{"formula": "trigonal C3 Hf1 Ti2", "sg": "No. 156", "xc": "MACE-MPA-0 (machine-learned potential)", "volume per atom [A^3/atom]": 14.0}
{"formula": "CrGa", "sg": "P213", "xc": "GGA-PBEsol", "remark": "not the ground state; doubtful", "volume per atom [A^3/atom]": 13.1, "observed": "CrGa (R-3m): volume 13.78 Å³/atom (diffraction)"}
{"formula": "Al3BNP3", "sg": "Cm", "xc": "MACE-MPA-0 (machine-learned potential)", "volume per atom [A^3/atom]": 15.8}
{"formula": "C49 HfSi2", "xc": "r²SCAN", "volume per atom [A^3/atom]": 16.2, "observed": "volume 16.23 Å³/atom (diffraction)"}